## KGaGeSeS3 (P1)
DFT-r2SCAN results
V/N: 27.7 A^3/atom

## wurtzite BeO, uniaxial [1-100] strain of +2%
DFT-r2SCAN results
remark: without LO-TO splitting
highest phonon wavenumber at q = 0 (without LO–TO splitting): 888 cm⁻¹
experiment: unstrained BeO (bromellite, P63mc): highest zone-centre phonon = 1097 cm⁻¹ (Raman)

## La3Sb2S (P-3m1)
r2SCAN+SOC results
density of states N(E) averaged over approximately EF ± 0.2 eV: 0.360 states/eV per atom

## C₂N₄Ru₃Ti₃ (P3m1)
DFT-PBEsol results
lowest zone-centre optic mode frequency (negative when imaginary): -57.16 cm⁻¹

## H₄Na₄SSe₂Te (Cm)
PET-OMat-S+D3(BJ) (machine-learned potential) results
remark: without LO-TO splitting
highest phonon wavenumber at q = 0 (without LO–TO splitting): 2532 cm⁻¹

## Ag₂MgSe₄Si (I-42m)
DFT-HSE06 results
computed energy gap: 1.78 eV

## Fe₂NiW (P4/mmm), at 5 GPa
DFT-PBEsol results
remark: doubtful: two programs disagree under PBEsol
density of states N(E) averaged over approximately EF ± 0.2 eV: 0.881 states/eV per atom

## AgGaSc₂ (Fm-3m)
OFR2 results
remark: doubtful: the average over energy may be far from the value at the Fermi level itself, and can even change the other way
density of states N(E) averaged over approximately EF ± 0.2 eV: 0.676 states/eV per atom

## ZrMoSi2 (Pmm2)
PET-OMAD-S (machine-learned potential) results
bulk modulus B: 146 GPa

## As₂AuBa₂Cu (Amm2)
r2SCAN+rVV10 results
V/N: 26.0 A^3/atom

## InAl4N5 (R-3m)
DFT-r2SCAN results
computed minimum vertical band gap: 3.849 eV
experiment: Al0.8In0.2N (alloy, P63mc): band gap = 4.24 eV (film, along c, 300 K, spectroscopic ellipsometry)

## Al₃MnRh₂ (P4/mmm), +1.5% biaxial strain parallel to (001), zero out-of-plane strain
DFT-r2SCAN results
density of states N(E) averaged over approximately EF ± 0.2 eV: 0.290 states/eV per atom
spin polarisation in the vicinity of the Fermi level: 5.55 %
largest single-site spin moment (m_max): 3.178 μ_B
energy relative to the unstrained structure: 6.468 meV/atom
mean in-plane stress σ∥ (positive = tensile): 4.938 GPa

## GeSi₃TaW (Amm2)
DFT-r2SCAN results
ρ(300 K): 13.4 μΩ·cm

## HgSb₄Sn₂Zn (I-4)
DFT (LDA) results
V/N: 31.6 A^3/atom

## IrMgZn₂ (P4/mmm)
HISS results
lowest zone-centre optic mode frequency (negative when imaginary): 127.3 cm⁻¹

## D022 VPt3 (I4/mmm), -0.75% uniaxial strain along [110]
DFT-r2SCAN results
average transverse strain: 0.194 %

## MgHgZn2S4 (P3m1)
DFT-PBEsol results
elastic stiffness c13: 46.10 GPa
elastic stiffness c33: 121.3 GPa
elastic stiffness c44: 19.42 GPa
polycrystalline Poisson's ratio ν (Hill average): 0.345
polycrystalline longitudinal sound velocity: 4.547 km s⁻¹
polycrystalline transverse sound velocity: 2.211 km s⁻¹

## CdGa₄O₈Zn (R3m)
DFT (LDA) results
remark: doubtful: it includes the strain energy of another functional's geometry
enthalpy of formation: -2.00 eV/atom

## Cu2PbGeCl6 (R-3)
WC results
computed energy gap: 1.77 eV

## MoSiTa (P-62m)
BEEF-vdW results
density of states N(E) averaged over approximately EF ± 0.2 eV: 0.361 states/eV per atom

## AlO₆ScSr₂ (Fm-3m)
DFT-r2SCAN results
enthalpy of formation: -2.99 eV/atom

## ilmenite-type O₃TiZn
DFT-PBEsol results
lowest zone-centre optic mode frequency (negative when imaginary): 138.5 cm⁻¹
mean phonon thermal conductivity κph at a temperature of 300 K: 5.959 W/mK
300 K lattice thermal conductivity (LTC) transverse to the c axis: 6.319 W/mK
κph ∥ c at 300 K: 5.240 W/mK
mean phonon thermal conductivity κph at 300 K, excluding phonon-isotope scattering: 6.008 W/mK

## BiK₂Na (P6₃/mmc), biaxially strained by -2% in the (0001) plane
r2SCAN-L results
V/N: 38.3 A^3/atom

## LaP₂Zn₂ (I4/mmm), at the lattice parameters of LaCu₂P₂
HSEsol results
density of states N(E) averaged over approximately EF ± 0.2 eV: 0.267 states/eV per atom